DFT results

With Boltzmann equation in r²SCAN, we obtain for Ba<sub>2</sub>YInSe<sub>5</sub> (Cmc2<sub>1</sub>) a share of the lattice thermal conductivity that is tunnelling between modes at 300 K by the Boltzmann equation in r2SCAN of 8.89 %, a ratio of the best direction's lattice thermal conductivity to the worst's at 300 K by the Boltzmann equation in r2SCAN of 3.08, a lattice thermal conductivity in its worst direction at 300 K by the Boltzmann equation in r2SCAN of 0.84 W/(m K), a mean width of the phonons, as a share of their frequency, at 300 K by the Boltzmann equation in r2SCAN of 1.60 % and a mean lattice thermal conductivity at 300 K by the Boltzmann equation in r2SCAN of 1.53 W/(m K).
With Boltzmann equation in r²SCAN, we obtain for Na2ZnGeO4 (Pc) a share of the lattice thermal conductivity that is tunnelling between modes at 300 K by the Boltzmann equation in r2SCAN of 5.58 %, a ratio of the best direction's lattice thermal conductivity to the worst's at 300 K by the Boltzmann equation in r2SCAN of 1.48, a lattice thermal conductivity in its worst direction at 300 K by the Boltzmann equation in r2SCAN of 5.18 W/(m K), a mean width of the phonons, as a share of their frequency, at 300 K by the Boltzmann equation in r2SCAN of 2.24 %, a mean lattice thermal conductivity at 300 K by the Boltzmann equation in r2SCAN of 6.45 W/(m K) and a mean lattice thermal conductivity in r2SCAN at 300 K in grains of 20 nm of 2.57 W/(m K).
Calculations on CuMg<sub>2</sub>AlTe<sub>4</sub> (I-42m) with Boltzmann equation in r²SCAN yield a share of the lattice thermal conductivity that is tunnelling between modes at 300 K by the Boltzmann equation in r2SCAN of 1.05 %, a ratio of the best direction's lattice thermal conductivity to the worst's at 300 K by the Boltzmann equation in r2SCAN of 1.09, a lattice thermal conductivity in r2SCAN at 300 K in the worst direction of 6.65 W/(m K), a mean width of the phonons, as a share of their frequency, at 300 K by the Boltzmann equation in r2SCAN of 1.31 % and a mean lattice thermal conductivity at 300 K by the Boltzmann equation in r2SCAN of 7.05 W/(m K).
Calculations on In<sub>2</sub>O(PO<sub>4</sub>) (P-1) with Boltzmann equation in r²SCAN yield a share of the lattice thermal conductivity that is tunnelling between modes at 300 K by the Boltzmann equation in r2SCAN of 7.21 %, a ratio of the best direction's lattice thermal conductivity to the worst's at 300 K by the Boltzmann equation in r2SCAN of 1.67, a lattice thermal conductivity in r2SCAN at 300 K in the worst direction of 2.95 W/(m K), a mean width of the phonons, as a share of their frequency, at 300 K by the Boltzmann equation in r2SCAN of 2.12 % and a mean lattice thermal conductivity at 300 K by the Boltzmann equation in r2SCAN of 3.80 W/(m K).
Calculations on AgZn<sub>2</sub>GaSe<sub>4</sub> (I-42m) with Boltzmann equation in r²SCAN yield a share of the lattice thermal conductivity that is tunnelling between modes at 300 K by the Boltzmann equation in r2SCAN of 3.87 %, a ratio of the best direction's lattice thermal conductivity to the worst's at 300 K by the Boltzmann equation in r2SCAN of 1.06, a lattice thermal conductivity in its worst direction at 300 K by the Boltzmann equation in r2SCAN of 3.01 W/(m K), a mean width of the phonons, as a share of their frequency, at 300 K by the Boltzmann equation in r2SCAN of 2.14 % and a mean lattice thermal conductivity in r2SCAN at 300 K of 3.14 W/(m K).
With Boltzmann equation in r²SCAN, we obtain for CsLaS<sub>2</sub> (R-3m) a share of the lattice thermal conductivity that is tunnelling between modes at 300 K by the Boltzmann equation in r2SCAN of 1.98 %, a ratio of the best direction's lattice thermal conductivity to the worst's at 300 K by the Boltzmann equation in r2SCAN of 1.55, a lattice thermal conductivity in its worst direction at 300 K by the Boltzmann equation in r2SCAN of 2.04 W/(m K), a mean width of the phonons, as a share of their frequency, in r2SCAN at 300 K of 1.8 % and a mean lattice thermal conductivity in r2SCAN at 300 K of 2.79 W/(m K).
Calculations on La3InS6 (R-3) with Boltzmann equation in r²SCAN+rVV10 yield a share of the lattice thermal conductivity that is tunnelling between modes at 300 K by the Boltzmann equation in r2SCAN of 11.59 %, a ratio of the best direction's lattice thermal conductivity to the worst's at 300 K by the Boltzmann equation in r2SCAN of 1.45, a lattice thermal conductivity in its worst direction at 300 K by the Boltzmann equation in r2SCAN of 1.87 W/(m K), a mean width of the phonons, as a share of their frequency, at 300 K by the Boltzmann equation in r2SCAN of 2.42 % and a mean lattice thermal conductivity in r2SCAN with dispersion forces at 300 K of 2.44 W/(m K).
With Boltzmann equation in r²SCAN, we obtain for rock salt MgO a share of the lattice thermal conductivity that is tunnelling between modes at 300 K by the Boltzmann equation in r2SCAN of 0.40 %, a ratio of the best direction's lattice thermal conductivity to the worst's at 300 K by the Boltzmann equation in r2SCAN of 1.00, a lattice thermal conductivity in its worst direction at 300 K by the Boltzmann equation in r2SCAN of 58.16 W/(m K), a mean width of the phonons, as a share of their frequency, at 300 K by the Boltzmann equation in r2SCAN of 0.72 % and a mean lattice thermal conductivity in r2SCAN at 300 K of 58.2 W/(m K). As measured, it has a thermal conductivity of 60 W/(m K) (295 K).
Calculations on Ba<sub>3</sub>In<sub>3</sub>N<sub>5</sub> (C2/c) with Boltzmann equation in r²SCAN yield a share of the lattice thermal conductivity that is tunnelling between modes at 300 K by the Boltzmann equation in r2SCAN of 34.98 % and a mean width of the phonons, as a share of their frequency, in r2SCAN at 300 K of 3.1 %.
Calculations on ZnGa<sub>2</sub>GeN<sub>4</sub> (I-42m) with Boltzmann equation in r²SCAN yield a share of the lattice thermal conductivity that is tunnelling between modes at 300 K by the Boltzmann equation in r2SCAN of 0.22 %, a ratio of the best direction's lattice thermal conductivity to the worst's at 300 K by the Boltzmann equation in r2SCAN of 1.05, a lattice thermal conductivity in its worst direction at 300 K by the Boltzmann equation in r2SCAN of 84.70 W/(m K), a mean width of the phonons, as a share of their frequency, at 300 K by the Boltzmann equation in r2SCAN of 0.39 % and a mean lattice thermal conductivity in r2SCAN at 300 K of 86.0 W/(m K).
With Boltzmann equation in r²SCAN, we obtain for Fe2SnS4 (Pnma) a share of the lattice thermal conductivity that is tunnelling between modes at 300 K by the Boltzmann equation in r2SCAN of 26.74 % and a mean width of the phonons, as a share of their frequency, at 300 K by the Boltzmann equation in r2SCAN of 5.46 %.
Calculations on ZnAlSbTe (R3m) with Boltzmann equation in r²SCAN yield a share of the lattice thermal conductivity that is tunnelling between modes at 300 K by the Boltzmann equation in r2SCAN of 0.26 %, a ratio of the best direction's lattice thermal conductivity to the worst's at 300 K by the Boltzmann equation in r2SCAN of 1.11, a lattice thermal conductivity in its worst direction at 300 K by the Boltzmann equation in r2SCAN of 14.43 W/(m K), a mean width of the phonons, as a share of their frequency, at 300 K by the Boltzmann equation in r2SCAN of 0.67 % and a mean lattice thermal conductivity in r2SCAN at 300 K of 15.5 W/(m K).
With Boltzmann equation in r²SCAN, we obtain for SrZn2O3 (Immm) a share of the lattice thermal conductivity that is tunnelling between modes at 300 K by the Boltzmann equation in r2SCAN of 9.72 %, a ratio of the best direction's lattice thermal conductivity to the worst's at 300 K by the Boltzmann equation in r2SCAN of 1.21, a lattice thermal conductivity in its worst direction at 300 K by the Boltzmann equation in r2SCAN of 4.13 W/(m K), a mean width of the phonons, as a share of their frequency, at 300 K by the Boltzmann equation in r2SCAN of 4.98 % and a mean lattice thermal conductivity in r2SCAN at 300 K of 4.5 W/(m K).
With Boltzmann equation in r²SCAN, we obtain for Na<sub>2</sub>Se<sub>2</sub> (P6<sub>3</sub>/mmc) a share of the lattice thermal conductivity that is tunnelling between modes at 300 K by the Boltzmann equation in r2SCAN of 10.03 %, a ratio of the best direction's lattice thermal conductivity to the worst's at 300 K by the Boltzmann equation in r2SCAN of 1.43, a lattice thermal conductivity in r2SCAN at 300 K in the worst direction of 0.96 W/(m K), a mean width of the phonons, as a share of their frequency, at 300 K by the Boltzmann equation in r2SCAN of 7.55 % and a mean lattice thermal conductivity at 300 K by the Boltzmann equation in r2SCAN of 1.24 W/(m K).
Calculations on AlGeO<sub>3</sub> (P-31m) with Boltzmann equation in r²SCAN yield a share of the lattice thermal conductivity that is tunnelling between modes at 300 K by the Boltzmann equation in r2SCAN of 1.26 %, a ratio of the lattice thermal conductivity in r2SCAN at 300 K in the best direction to that in the worst of 1.53, a lattice thermal conductivity in r2SCAN at 300 K in the worst direction of 33.17 W/(m K), a mean width of the phonons, as a share of their frequency, in r2SCAN at 300 K of 0.6 % and a mean lattice thermal conductivity at 300 K by the Boltzmann equation in r2SCAN of 44.82 W/(m K).
With Boltzmann equation in r²SCAN, we obtain for Hf3MoN6 (Cmc21) a share of the lattice thermal conductivity that is tunnelling between modes at 300 K by the Boltzmann equation in r2SCAN of 6.00 %, a ratio of the best direction's lattice thermal conductivity to the worst's at 300 K by the Boltzmann equation in r2SCAN of 1.68, a lattice thermal conductivity in its worst direction at 300 K by the Boltzmann equation in r2SCAN of 4.37 W/(m K), a mean width of the phonons, as a share of their frequency, at 300 K by the Boltzmann equation in r2SCAN of 1.70 % and a mean lattice thermal conductivity in r2SCAN at 300 K of 6.16 W/(m K).